## MnCo2Pd in P3m1
DFT-PBEsol results
bulk modulus: 149 GPa

## FeCuSi in #63, pressurized to 8 GPa
PBEsol+DMFT results
largest long-lived d-shell local moment in the paramagnetic state: 0.706 Bohr magnetons
largest instantaneous d-shell moment m_inst: 1.817 Bohr magnetons
m*/m_band: 1.974

## KNi2Sb2P2 in #71, [010], [001] shear strain component = +1.5%
optB88-vdW results
computed E_gap: 0.00 eV

## C4H8N10O8 in #2
rVV10 results
volume: 9.7 Å3/atom
experimental value: volume 9.79 Å³/atom (296 K, diffraction)